Calculated properties

Compound	Space group	System	Method	Remark	Atomic volume [Å^3/atom]	observed
magnesium cadmium manganese telluride MgCd2Mn3Te6	P4/mmm	-	MACE-MPA-0 (machine-learned potential)	-	26.5	-
ordered Ge0.25Si0.75O2	Pmmm	-	SevenNet-l3i5 (machine-learned potential)	-	8.4	-
HfSi4C5	I-4	-	SevenNet-l3i5 (machine-learned potential)	-	11.3	-
TiSi2O6	C2	-	PET-MAD-S 1.6 (machine-learned potential)	-	14.5	-
ordered In0.8Ga0.2Sb	Cm	-1.2% biaxial strain parallel to (001)	SevenNet-l3i5 (machine-learned potential)	-	34.8	-
TiFeO4	C222	+0.75% uniaxial strain along [110]	DFT (PBEsol)	-	10.8	-
Ga2O3	P-3m1	-	SevenNet-l3i5+D3(BJ) (machine-learned potential)	doubtful: it relaxed to a cell whose proportions differ from the given one's by over 8%	10.7	Ga2O3 (C2/m): volume 10.44 Å³/atom (273 K, diffraction)
lead zirconium tin oxide Pb2ZrSnO6	R3m	-	MACE-MPA-0 (machine-learned potential)	-	14.8	-
SiGe	P21/m	+2.4% biaxial strain in the (001) plane	DFT (PBE)	-	22.9	-
ordered FeHf0.5Ti0.5O3	R3	under an applied pressure of 4.5 GPa	DFT-LDA	-	9.3	-
intermetallic CuFeCoAu	Pmm2	-1.6% biaxial strain parallel to (001)	EAM (force field)	-	12.7	-
Pd8In3Bi	P-6m2	-	MACE-MPA-0 (machine-learned potential)	-	17.8	-
9R elemental lithium	-	-	MEAM (force field)	-	21.3	volume 21.06 Å³/atom (20 K, diffraction)
SnPb4Si	P3m1	at 4.5 GPa	DFT (PBE)	-	34.1	-
ordered Nb0.5Ta0.5Si2	F222	-	PET-OMAD-S (machine-learned potential)	-	14.4	-
SnSi2CGe2	P3m1	-	revPBE	-	20.4	-